First-principles data

At the r²SCAN+rVV10 level, AlGe2VO8 (Cmmm) shows a density of 5.25 g/cm³, an energy above competing phases of 34 meV/atom and a cohesive energy of 5.66 eV/atom.
At the GLLB-SC level, Hf3SiO8 (I-42m) shows a calculated excess of the least direct gap over the band gap in GLLB-SC of 0.19 eV.
According to r²SCAN+U, Ti3Sn9O16 (C222) has an energy of formation of -2.08 eV/atom.
At the r²SCAN+rVV10 level, Na2Tb3Mg2Zr2B8 (P-3m1) shows a density of 5.18 g/cm³, an energy above competing phases of 36 meV/atom and a states at Fermi level of 0.30 per eV per atom.
According to r²SCAN, a neutral Ti vacancy in TiNiRh2 (P42/mmc) has a change of the net moment by a vacancy of 0.00 μB.
According to r²SCAN, Na3Sc7Zr3S15 (Cm) has a shear modulus of 33 GPa and a Young's modulus of 81 GPa.
According to r²SCAN, Lu3Al3Ti2O12 (Ia-3d) has an energy of formation of -3.48 eV/atom.
At the r²SCAN+U level, YCu3Ti4O12 (Im-3) shows an energy of formation of -2.67 eV/atom.
At the HSE level, BaLaAlO4 (Pnma) shows a net moment of 0.00 μB/atom.
According to r²SCAN, ZrSi2-type TiGe2 (021) has a work function of 4.69 eV.
According to r²SCAN+rVV10, Ag2In2Te3S (C2) has a shear modulus of 14 GPa and a Young's modulus of 37 GPa.
According to r²SCAN, CdSiN2 (I-42d) has a net moment of 0.00 μB/atom.
At the r²SCAN level, Ta2Ga2C (P-3m1) shows a volume of 14.8 Å³/atom.
At the r²SCAN level, Zr3Au2N2 (10-17) (R-3m) shows a work function of 3.49 eV.
At the HSE level, Ga8Te3S5 (R3m) shows a calculated band gap of 1.58 eV.
According to r²SCAN, Ti3W4C7 (P63/mmc) has a volume of 10.2 Å³/atom.
According to HSE, GaTaO4 (Pbcn) has a calculated least direct gap of 4.70 eV and a calculated band gap with spin-orbit coupling of 4.65 eV. In experiments on GaTaO4 (P2/c), the band gap is 4.61 eV (powder, diffuse reflectance).
According to PBEsol, at the ground state's structure, LaAlBr6 (P-1) has an estimated depth of Ce³⁺'s 5d level below the conduction band of 0.93 eV.
According to r²SCAN, Ni2PtGa3 (P6/mmm) has an energy of formation of -0.50 eV/atom.
According to r²SCAN, Li7SrCo10Al12 (Amm2) has an energy of formation of -0.34 eV/atom.
At the r²SCAN+rVV10 level, BiSbS3 (P213) shows a volume of 27.0 Å³/atom.
At the r²SCAN+rVV10 level, Ra4BaO5 (R-3m) shows an energy of formation of -2.65 eV/atom.
At the r²SCAN+rVV10, against HSE06's band edges level, the point defect P_S in Li2ZnGaAlS5 (C2) shows a defect's acceptor level, above the valence-band top of 1.21 eV, a defect's deepest level, from the nearer band edge of 1.21 eV, a peak energy of the acceptor's emission of 2.56 eV and a defect's classical barrier to capture of 3.47 eV.
According to r²SCAN, BaCu2GeS4 (P3_121) has an energy of formation of -0.97 eV/atom.
At the r²SCAN level, Mn2FeRh4Sn (Pmmn) shows a bulk modulus of 192 GPa.
At the r²SCAN level, RbNi12Be8CdAs4 (Pmmm) shows a bulk modulus of 90 GPa.
According to r²SCAN, Zn6SnO8 (Fm-3m) has a calculated least direct gap of 1.74 eV and a calculated band gap with spin-orbit coupling of 1.73 eV.
According to r²SCAN, CaCu2Si2 (112) (I4/mmm) has a surface energy of 1.22 J/m2.
According to r²SCAN+rVV10, NaLiAl3SbTe4 (P1) has a volume of 31.1 Å³/atom.
According to r²SCAN, Ca2GeO4 (100) (Pnma) has an ionization energy of 4.77 eV.
At the the study of adsorption in HSE06 (starting from r²SCAN's structures) level, the (010) surface of BeAl2SiAs4 (Pc) shows an adsorption energy of H by HSE06 of 0.53 eV.
At the r²SCAN+rVV10 level, OsAlSb (Cmce) shows a volume of 18.4 Å³/atom.